monoclinic MoScO4F in C2/m, (001) surface plane, thickness t = 14.8 Å; MS0; ionization energy 9.21 eV
trigonal intermetallic Co2NiCu3 in P3m1, Ga_Ni center (next to 6 Cu and 6 Ni), 25% Ga doping; OFR2; density of states within about 0.4 eV of the Fermi level 0.753 states/eV per atom; spin polarisation near the Fermi level -52.16 %; net spin moment of the cell 14.64 μB; largest spin moment on one atom 1.694 μB
ZrTiCu2Si4 in P4mm, neutral Cu-on-Zr antisite, 32-atom cell, from the pure elements; BLYP (remark: doubtful: it includes the strain energy of another functional's geometry); defect formation energy 3.14 eV
WMoTe4 in Cmm2; rVV10; energy of formation -0.07 eV/atom
tetragonal AgEuSeF in P4/nmm, (101) surface plane, thickness t = 11.1 Å; SevenNet-l3i5 (machine-learned potential); surface energy 0.49 J/m2
rhombohedral intermetallic Sc3HfPd4 in R-3m, (11-20) surface plane, thickness t = 4.6 Å; mTASK; work function 2.85 eV
monoclinic B6As5Sb in Pm, neutral V_As center (site 4 of 5), 48-atom supercell; r²SCAN+D3(BJ)-ATM; net spin moment of the cell 1 μB; largest spin moment on one atom 0.254 μB
rhombohedral TlK2SbCl6 in R3, neutral V_K center (site 1 of 2), relative to the pure elements, supercell of 30 atoms; r²SCAN; defect formation energy 4.27 eV
orthorhombic intermetallic MgPdGa in Pnma, (100) surface plane, thickness t = 8.7 Å; PBEsol; work function 3.67 eV
hexagonal Ta2W3C5 (tantalum tungsten carbide) in P-6m2; r²SCAN; lattice constant a 2.959 Å; lattice constant c 14.26 Å
hexagonal Ti2Ge (titanium germanide) in P-62m, (10-10) surface plane, thickness t = 6.0 Å; r²SCAN; surface energy 2.32 J/m2
tetragonal Hg2CdSeTe2 in I-4m2, Bi_Te center, 1-in-10 replacement; LDA; calculated gap between filled and empty levels 0.000 eV
monoclinic Si15Cl in Cm, distant dopant pair; HSE06; calculated widest gap near the Fermi level 0.503 eV; calculated gap between filled and empty levels 0.503 eV
orthorhombic CuInTlCl2Br2 in Cmcm; PET-OMAD-S (machine-learned potential); bulk modulus 31 GPa
In6P2As3Sb in P3m1, Sn substituting for P (site 1 of 2), 1 in 6; r²SCAN (remark: doubtful); substitution energy 0.70 eV
tetragonal Ag4TeSe5 in I4/m; rMS-RPBEl; density of states within about 0.2 eV of the Fermi level 0.479 states/eV per atom
monoclinic intermetallic TaAgPt3 in Cm; PBEsol; energy of formation -0.43 eV/atom
Ge2Si2C in Cm, (010) surface, 7.2 Å film; r²SCAN+rVV10; surface energy 1.51 J/m2
rhombohedral barium zirconate (BaZrO3) in R-3c, (11-20) surface plane, thickness t = 11.8 Å; HSE06; calculated band gap 5.08 eV; vs experiment: bulk BaZrO3 (cubic perovskite, Pm-3m): band gap 5.3 eV
monoclinic Sn2TiS4Te2 in Cm; r²SCAN+D3(BJ) (remark: doubtful: the cell and its end members may not have kept one structure); energy of mixing from Ti3S4Te2 and Sn3S4Te2 in the C2/m structure 36.50 meV/atom
hexagonal LiAuC2 (lithium gold carbide) in P-6m2, (11-20) surface plane, thickness t = 9.4 Å; PBEsol; surface energy 0.29 J/m2
zircon-type ScVO4 in I41/amd; BLYP; calculated band gap 2.71 eV; vs experiment: optical gap 3.49 eV (77 K, lowest band of the luminescence excitation spectrum)
tetragonal intermetallic NbMo4Pt2Cu in P-4m2; r²SCAN; density of states within about 0.4 eV of the Fermi level 0.724 states/eV per atom
PtPd3Bi8 in R-3, neutral Pt-on-Bi antisite (next to 1 Bi and 3 Pd), 24-atom cell; r²SCAN; density of states within about 0.4 eV of the Fermi level 0.465 states/eV per atom
tetragonal intermetallic Sc2ZrAl5 in I4/mmm, neutral Zr_i center, 32-atom supercell; MS-B86bl; density of states within about 0.4 eV of the Fermi level 0.547 states/eV per atom
tetragonal Zr2NbSi2 (zirconium niobium silicide) in P4/mbm; PET-OMAD-S (machine-learned potential); volume 17.3 Å³/atom
MgZrSb, (100) film, about 11 Å thick (on the ordered crystal's own axes), with Cd for the outermost Mg; PBEsol; work function 4.10 eV
orthorhombic intermetallic ScPtGa in Pnma, (010) surface plane, thickness t = 4.3 Å; HISS+SOC; density of states within about 0.2 eV of the Fermi level 0.520 states/eV per atom
orthorhombic ScNiP (scandium nickel phosphide) in Pnma, (010) surface plane, thickness t = 7.4 Å; PET-OMat-S (machine-learned potential); surface energy 1.78 J/m2
tetragonal LaRuNiAs2 (lanthanum ruthenium nickel arsenide) in P4/nmm, (100) surface plane, thickness t = 8.5 Å; LDA (remark: doubtful: it includes the strain energy of another functional's geometry); surface energy 1.55 J/m2
orthorhombic Ir3B2 (iridium boride) in Fdd2, (010) surface plane, thickness t = 6.0 Å; BEEF-vdW; work function 5.40 eV
Bi2In2Sb2Te9 in C2/m, sheet, 2 layers; r²SCAN+D3(BJ); cleavage energy 0.32 J/m2